Calculated properties

Formula & Space group & System & Functional & Theoretical E$_g$ [eV] & experiment \\
\hline
V$_2$CAs$_2$ & R-3m, No. 166 & freestanding sheet, 2-layer stack & HSE06+D3(BJ) & 0.00 & - \\
In$_4$SbTe$_3$ & I4/mmm, No. 139 & - & WC & 0.00 & - \\
MgPtCuIn & F-43m, No. 216 & - & HSEsol & 0.00 & - \\
Ru2Co3Ni5Ag6 & P1 & - & HSE & 0.00 & - \\
WMo & P4/nmm & (100) surface, 6.7 Å film & HSE12s & 0.00 & - \\
CsRbNa$_2$Zn$_2$S$_4$ & C2, No. 5 & - & GGA-PBEsol & 2.35 & - \\
CoRh$_3$As$_4$P$_4$ & P1, No. 1 & - & r2SCAN0 & 1.57 & - \\
MoNi$_4$ & C2/m, No. 12 & - & r²SCAN & 0.00 & MoNi4 (I4/m): band gap 0 eV (metallic, no gap) \\